Computed values

DFT-PBEsol gives a (100)-oriented tetragonal PuOCl surface in P4/nmm (film thickness 3.9 Å) a magnetic moment of 1.67 μB per atom.

hybrid DFT (HSE06) gives a (0001)-oriented hexagonal Co surface in P6/mmm (film thickness 5.6 Å) (remark: doubtful: the cells may be in different spin or electronic states, so their differences needn't come from the stated change) a magnetic moment of 1.92 μB per atom.

MGGAC predicts that the (101) surface of Sc3Co2Zn in P4/mmm (5.9 Å film) has a magnetic moment of 0.16 μB per atom.

hybrid DFT (HSE06) gives a (11-20)-oriented hexagonal PdNi$_{5}$ surface in P-6m2 (film thickness 6.3 Å) a magnetic moment of 0.78 μB per atom.

hybrid DFT (HSE06) gives a (110)-oriented tetragonal MnCo$_{2}$Al$_{3}$ surface in P4/mmm (film thickness 4.0 Å) a magnetic moment of 1.23 μB per atom.

PBEsol+SOC gives L21 DyAu2In (110) (4.9 Å thick) a magnetic moment of 1.12 μB per atom.

DFT (r2SCAN) predicts that rhombohedral RbGdSe$_{2}$ in R-3m has a magnetic moment of 1.75 μB per atom.

hybrid DFT (HSE06) predicts that a (11-20)-oriented rhombohedral PdNiCu$_{2}$ surface in R-3m (film thickness 6.5 Å) has a magnetic moment of 0.24 μB per atom.

DFT-PBEsol predicts that a (100)-oriented tetragonal Pt$_{3}$Ni surface in I4/mmm (film thickness 7.7 Å) has a magnetic moment of 0.31 μB per atom.

r²SCAN+rVV10 gives a (11-20)-oriented trigonal MoRhCo$_{2}$ surface in P3m1 (film thickness 6.6 Å) a magnetic moment of 0.98 μB per atom.

As measured, CrCl3 (R-3) has a saturation moment per atom of 0.75 μB (rhombohedral low-temperature phase, in a saturating field, 2 K, magnetization). vdW-DF-cx gives rhombohedral CrCl3 in R-3 a magnetic moment of 0.75 μB per atom.

hybrid DFT (HSE06) gives a (10-10)-oriented trigonal FeCo$_{8}$Ni$_{3}$ surface in P-31m (film thickness 7.4 Å) a magnetic moment of 1.80 μB per atom.

DFT-PBEsol gives the (110) surface of Co2Ni2GeSi3 in Fmm2 (4.4 Å film) a magnetic moment of 0.00 μB per atom.

DFT (LDA) gives a (11-20)-oriented rhombohedral CoPtNi$_{3}$ surface in R3m (film thickness 7.7 Å) a magnetic moment of 0.82 μB per atom.

DFT (r2SCAN) predicts that a (001)-oriented orthorhombic TiFeP surface in Pnma (film thickness 13.4 Å) (remark: doubtful) has a magnetic moment of 0.16 μB per atom.

PBEsol+D3(BJ)+U+SOC gives the (001) surface of ErAgTe2 in P-421m (9.4 Å film) a magnetic moment of 0.71 μB per atom.

hybrid DFT (HSE06) gives a (11-20)-oriented rhombohedral CsTbS$_{2}$ surface in R-3m (film thickness 4.1 Å) a magnetic moment of 1.50 μB per atom.

DFT-PBEsol gives a (10-10)-oriented trigonal Fe$_{2}$Co$_{2}$PtNi surface in P-3m1 (film thickness 7.0 Å) (remark: doubtful: the cells may differ in a second way, such as a distortion that only some of them made, so their differences needn't come from the stated change) a magnetic moment of 1.62 μB per atom.

DFT (r2SCAN) predicts that tetragonal Sc$_{6}$RuCo in I4/mmm has a magnetic moment of 0.41 μB per atom.

DFT-PBEsol predicts that tetragonal VMn$_{5}$Ga$_{4}$ in P4/mmm has a magnetic moment of 0.81 μB per atom.

DFT-PBEsol gives a (110)-oriented tetragonal Fe$_{3}$CoPt$_{4}$ surface in P4/mmm (film thickness 9.5 Å) a magnetic moment of 1.54 μB per atom.

PBEsol+SOC gives Rb3CrF6 in Fm-3m a magnetic moment of 0.30 μB per atom.

optB88-vdW gives a (11-20)-oriented rhombohedral Ir$_{2}$Co$_{5}$ surface in R-3m (film thickness 6.5 Å) a magnetic moment of 1.25 μB per atom.

r²SCAN+rVV10 predicts that the (100) surface of Ba2CoB2O6 in C2/m (4.2 Å film) (remark: not the ground state) has a magnetic moment of 0.27 μB per atom.